Simulation summary

| Formula | Symmetry | Case | Theory | Remark | Mean atomic volume [Å³/atom] | lab value |
|---|---|---|---|---|---|---|
| As1 In3 S3 | No. 11 | - | GGA-PBEsol | - | 22.8 | - |
| NbCoNiAl | P-43m | - | r²SCAN | doubtful | 13.2 | - |
| YAu4Ag2 | I4/mmm | +2% biaxial strain in the (001) plane | r²SCAN | - | 19.8 | - |
| Rh3IrAl4 intermetallic | No. 123 | - | CHGNet 0.3.0 (machine-learned potential) | - | 13.6 | - |
| dicobalt boride | No. 140 | +1% [110] uniaxial strain | PET-OMat-S (machine-learned potential) | - | 8.7 | unstrained Co2B (I4/mcm): volume = 8.85 Å³/atom (diffraction) |
| ordered Ga0.5Al0.5Te | No. 187 | - | r²SCAN+D3(BJ) | - | 30.8 | - |
| Zr2Ni4ZnAl intermetallic | No. 164 | - | DFT-LDA | - | 13.7 | - |
| Sc3Ir2Ag3 intermetallic | No. 189 | - | GGA-PBEsol | - | 17.8 | - |
| ZnHfO3 | I4/mcm | - | DFT-LDA | - | 11.8 | - |
| lead cadmium sulfide Pb3Cd2S5 | No. 139 | - | MACE-MPA-0 (machine-learned potential) | - | 24.9 | - |
| niobium tungsten boride NbWB2 | No. 1 | P1 site ordering, fraction of unlike pairs = 55% | GGA-PBEsol | doubtful: it relaxed to a cell whose proportions differ from the given one's by over 8% | 10.7 | - |
| BaSeP2O8 | C2/m | - | AM05 | - | 14.1 | - |
| As2 Ga6 In1 Sb5 | No. 160 | ε_biax = +1.5% in the (0001) plane | SevenNet-0 (machine-learned potential) | - | 29.6 | - |
| C1 Si1 Zr2 | No. 194 | - | r²SCAN | - | 16.2 | - |
| Ta2W3Nb2 intermetallic | No. 166 | - | HSE | - | 16.8 | - |
| B1 Br1 O3 Pb2 | No. 150 | - | MACE-MPA-0 (machine-learned potential) | - | 21.1 | - |
| ordered In0.6Al0.4Sb0.4As0.6 | No. 44 | - | GGA-PBEsol | - | 28.4 | - |
| La1 O1 Sc1 Te2 | No. 129 | - | r²SCAN | - | 26.3 | - |
| nickel digermanide | No. 64 | - | r²SCAN | - | 14.8 | - |
| Lu2RhCuGe4 | Amm2 | -1% uniaxial strain along [010] | MACE-MPA-0 (machine-learned potential) | - | 18.3 | - |
| Rh7Tl intermetallic | No. 225 | - | r²SCAN | - | 14.6 | - |
| vanadium cobalt silicide VCoSi | No. 62 | ε_biax = +2% in the (010) plane | r²SCAN | - | 12.0 | unstrained VCoSi (Pnma): volume = 12.23 Å³/atom (293 K, diffraction) |
| Cu4Al3 intermetallic | No. 12 | - | EAM (force field) | - | 12.8 | - |
| Li2SiTe3 | P31m | - | GGA-PBEsol | - | 27.9 | - |
| silver bifluoride | No. 194 | ε_biax = +1.6% in the (0001) plane | GGA-PBEsol | - | 13.9 | - |
| ilmenite cadmium metastannate | - | -2.4% [1-100] uniaxial strain | PET-MAD-S 1.6 (machine-learned potential) | - | 12.9 | - |
| potassium gold arsenide K5AuAs2 | No. 166 | - | HSE | - | 32.3 | K5AuAs2 (P63/mmc): volume = 34.15 Å³/atom (diffraction) |
| B1 Si1 Ti3 | No. 63 | under an applied pressure of 2 GPa | GGA-PBEsol | doubtful: it relaxed to a cell whose proportions differ from the given one's by over 8% | 13.6 | - |
| Pd3Sn intermetallic | No. 225 | - | r²SCAN | - | 16.1 | Pd3Sn (Pm-3m): volume = 15.71 Å³/atom (diffraction) |
| Ba2 Bi1 Hg1 Sb1 | No. 36 | ε_biax = +1.5% in the (001) plane | r²SCAN | - | 39.5 | - |
| Tl2PbSe3 | C2/m | - | GGA-PBEsol | - | 27.1 | - |
| Hf1 O8 Si1 Ti2 | No. 59 | - | GGA-PBEsol | - | 10.3 | - |